Simulation summary

[PBE] Be5Ge3Si2N10 in Cm, No. 8: theoretical band gap = 3.9 eV
[r2SCAN+rVV10] matlockite-type BaBrF in P4/nmm, No. 129: magnetization M = 0.0 μB/atom
[r2SCAN] cesium gold telluride CsAu3Te2 in P-3m1, No. 164: crystallographic density Dx = 7.57 g/cc, crystal binding energy relative to isolated atoms = 3.03 eV/atom
[r2SCAN+rVV10] Ca2LaPTe2 in P-3m1: theoretical band gap = 1.1 eV
[PBE] Yb7Au3 in P63mc: volume = 29 Å^3/atom; vs experimental value: volume = 30.34 Å³/atom (diffraction)
[G₀W₀@HSE06] cesium hydride CsH in Pm-3m, No. 221: min. Eg^dir (G0W0, HSE06 start) = 5.14 eV, difference between the lowest direct and fundamental band gaps (E_dir − Eg) from G₀W₀ on top of HSE06 = 0.00 eV; vs experimental value: CsH (Fm-3m): band gap = 4.4 eV (at zero pressure)
[PBE] potassium bismuth fluoride KBiF6 in R-3, No. 148: theoretical minimum direct band gap = 3.21 eV
[r2SCAN+U+rVV10] Mn3O4 in I41/amd: crystallographic density Dx = 4.85 g/cc, formation energy with respect to competing phases = -55 meV per atom; vs experimental value: density = 4.7 g/cm³ (hausmannite)
[PBEsol] RuPdPt7Pb in I4/mmm: mean linear thermal expansion coefficient at 300 K (full QHA, PBEsol) = 11.1 ppm/K, proportion of the expansion from γ > 0 modes offset by γ < 0 modes at 300 K in PBEsol = 0.0 %
[GW (G₀W₀@r2SCAN)] olivine-type LiMgPO4: theoretical band gap = 9.4 eV
[r2SCAN] alpha-ThSi2-type SrSi2: crystallographic density Dx = 3.51 g/cc, formation energy with respect to competing phases = 14 meV per atom, DOS at the Fermi level = 0.28 per eV per atom; vs experimental value: density = 3.51 g/cm³ (α-ThSi2 type, high-pressure high-temperature synthesised form, X-ray diffraction)
[r2SCAN+rVV10] cesium cadmium arsenide CsCd4As3 in P4/mmm, No. 123: crystallographic density Dx = 6.14 g/cc, formation energy with respect to competing phases = -12 meV per atom, crystal binding energy relative to isolated atoms = 2.27 eV/atom